Calculated properties

When a neutral Ru vacancy in CoRuAl2 in Fm-3m (32-atom cell, from the pure elements) is calculated with MS2 (remark: doubtful: it includes the strain energy of another functional's geometry), the formation energy is 2.3 eV.

When In₄AlP₃SbAs in #6 is calculated with LDA, the volume is 26 Å³ per atom.

We ran PBE0@PBE on the (11-20) surface of GaAlPSb in R3m (8.2 Å film) and found that its ionization potential is 5.7 eV.

When Ru2GaP in P21 is calculated with PET-OMAD-S (machine-learned potential) (remark: without LO-TO splitting), the highest zone-center phonon frequency is 442 cm⁻¹.

When the neutral V_P defect (next to 3 Al and 1 Ga) in Ga₂AlP₃ in #156 (24-atom cell) is calculated with GGA-PBE (remark: doubtful: the moment doesn't fit the electron count, so bands are partly filled on this k-mesh), the net spin moment of the cell is 0.776 μB and the largest spin moment on one atom is 0.054 μB.

We ran LDA on KPb₂ in #227 and found that its volume is 33 Å³ per atom. As measured, KPb2 (P63/mmc) has a volume of 34.44 Å³/atom (diffraction).

We ran GGA-PBE on the neutral V_W defect in MoWO₆ in #99 (32-atom cell) (remark: doubtful) and found that its net spin moment of the cell is 3.984 μB and its largest spin moment on one atom is 1.745 μB.

We ran SevenNet-0 (machine-learned potential) on a (010)-oriented alpha-V₂O₅ surface in #59 (17.3 Å film) and found that its surface energy is 0.5 J/m².

When the neutral Vac_Se defect in VSeO₄ in #14 (48-atom cell) is calculated with r²SCAN, the net spin moment of the cell is 4 μB and the largest spin moment on one atom is 0.700 μB.

We ran r2SCAN+rVV10 on an ultrathin sheet of NbWS₄ in #8 (2 layers) and found that its density of states within about 0.2 eV of the Fermi level is 0.406 states/eV per atom.

We ran GGA-PBEsol on W₂TaMoGe₂Si₆ in #107 and found that its volume is 14 Å³ per atom.

We ran MACE-MPA-0 (machine-learned potential) on a (110)-oriented RuFe₂Ni surface in #123 (4.2 Å film) and found that its surface energy is 1.9 J/m².